Simulation summary

| Crystal | Space group | experiment | Functional | Volume [Å3/atom] |
|---|---|---|---|---|
| K4PtH2 | R-3m | - | HSE06 hybrid DFT | 33.4 |
| NaBeP | P63/mmc | - | r2SCAN meta-GGA | 17.1 |
| KH2PO2 | C2/c | volume 14.32 Å³/atom (296 K, diffraction) | r2SCAN meta-GGA | 14.1 |
| Ni3Fe3Se5S3 | Pm | - | r2SCAN meta-GGA | 17.4 |
| SrTiF5 | P212121 | - | r2SCAN meta-GGA | 13.7 |
| K2CaHfSe4 | P2/c | - | r²SCAN+rVV10 | 27.4 |
| GeIBr2 | C2/m | - | rev-vdW-DF2 | 38.0 |
| ScHTe | P-6m2 | - | r²SCAN+rVV10 | 16.5 |